First-principles data

* VAgK2S4 (No. 70): rVV10 volume 25.7 Å³ per atom [experimental value: volume 26.18 Å³/atom (diffraction)]